Pb2FeTaO6 (space group P4/mmm), -3.6% biaxial strain in the (110) plane, other dimensions held / LDA+U (remark: not the ground state) / largest atomic spin magnetic moment 4.183 μB; vs measured: unstrained Pb2FeTaO6 (alloy, R3m): ordered moment = 3.08 μB (for Fe, 10 K, neutron powder diffraction)
Cu2As2O7 (space group C2/m), +1.6% uniaxial strain along [001] / r2SCAN / largest atomic spin magnetic moment 0.704 μB / elastic strain energy 0.601 meV atom⁻¹ / σ_uniaxial (tensile > 0) 1.177 GPa
Mn3WO6 (space group R-3) / LDA+U+SOC (remark: not the ground state) / largest atomic spin magnetic moment 4.555 μB / maximum on-site orbital magnetic moment (absolute value) 0.019 μB; vs measured: Mn3WO6 (Ni3TeO6-type, R3): ordered moment = 4.2 μB (for Mn, 5 K, neutron powder diffraction)
cubic CmO₂ (space group Fm3̄m), -1.5% biaxial strain in the (111) plane, other dimensions held / r2SCAN / largest atomic spin magnetic moment 5.924 μB / elastic strain energy 8.015 meV atom⁻¹ / mean in-plane stress σ∥ (positive = tensile) -6.228 GPa
tetragonal La₂MnZnAs₂S₂ (space group P4̄m2) / PBEsol / largest atomic spin magnetic moment 3.649 μB
VSn4Te10 (space group P-3m1) / HISS / largest atomic spin magnetic moment 2.262 μB
tetragonal Na₂FeH₄ (space group I4/mmm) / LDA (remark: doubtful) / largest atomic spin magnetic moment 1.049 μB
trigonal MnAs₂O₆ (space group P3̄1m), spins parallel / MS1 / largest atomic spin magnetic moment 4.604 μB
orthorhombic Y₂MnB₂C₂ (space group Ibam) / PBE / largest atomic spin magnetic moment 2.600 μB
KMnVF6 (space group P312), -3% biaxial strain in the (0001) plane / SCAN / largest atomic spin magnetic moment 4.607 μB
Cu2NiSnO4 (space group P2/m), spins parallel / HSEsol / largest atomic spin magnetic moment 1.693 μB
cubic TaCoAgAl (space group F4̄3m), on the lattice of TaRuAgAl / r2SCAN / largest atomic spin magnetic moment 1.325 μB
Sn2MnSe3S3 (space group Cm), +1.5% biaxial strain in the (001) plane / LDA / largest atomic spin magnetic moment 2.923 μB
LiNiC2O6 (space group R-3) / PBEsol (remark: doubtful: two programs disagree under PBEsol) / largest atomic spin magnetic moment 0.850 μB
Cs4TiVF10 (space group C2/m) / r2SCAN / largest atomic spin magnetic moment 2.188 μB
trigonal BaMnOsO₆ (space group P312) / r2SCAN / largest atomic spin magnetic moment 2.693 μB